GeN4Si2 (space group Pm, No. 6), -2.4% (001) biaxial strain by PBEsol -> volume 11 Å³/atom
Co3Ir (space group Cmmm, No. 65) by PBE -> volume 12 Å³/atom
GeMoRuSi (space group Pmm2, No. 25) by PBE -> volume 14 Å³/atom
C2GeSi3 (space group P3m1, No. 156) by r2SCAN -> volume 13 Å³/atom
AlGa3InN5 (space group R3m, No. 160) by PET-OMat-S (machine-learned potential) -> volume 12 Å³/atom
C3Sn3N8 (space group P-6), at 10 GPa by PET-OMat-S (machine-learned potential) -> volume 10 Å³/atom
CaO3Sn (space group R3m, No. 160) by LDA -> volume 13 Å³/atom [measured: CaO3Sn (Pm-3m): volume 10.97 Å³/atom (diffraction)]
Co2CrO6Pd3 (space group C2/m, No. 12) by PBEsol -> volume 10 Å³/atom
MoO6W (space group P4/mmm, No. 123), pressurized to 8 GPa by vdW-DF-cx -> volume 13 Å³/atom
CaCu5-type Ni5Y, +1% (0001) biaxial strain by MACE-MPA-0 (machine-learned potential) -> volume 14 Å³/atom [measured: unstrained Ni5Y (P6/mmm): volume 13.58 Å³/atom (diffraction)]
rock salt BrRb (space group Fm-3m, No. 225) by AM05 -> volume 42 Å³/atom [measured: volume 40.65 Å³/atom (diffraction)]
FeNiPt2 (space group Pmmm, No. 47), -1.2% axial strain in the [001] direction by PBEsol -> volume 13 Å³/atom